DFT results

Compound  Space group  Case  Method  Calculated largest eigenvalue gap in the neighborhood of the Fermi level [eV]  Calculated HOMO-LUMO gap [eV]  experimental value
Ba3In2O5F2  I4/mmm  -  B3LYP  3.623  3.623  -
ordered Hf0.25Zr0.5Ti0.25O2  P-42m  -  PBE+U  3.681  3.681  -
m-LaNbO4  -  neutral O vacancy, cell size N_atoms = 24  HSE06@PBE  3.693  2.225  LaNbO4 (C2/c): optical gap = 4.35 eV (from a fit that allows for excitons, at an unstated temperature, by diffuse reflectance, on a powder)
Ga2AlAs3  Cm  biaxial ε∥ = -1.6% in (10-10) ∥ {211}_cubic  HSE06@PBE  1.310  1.310  -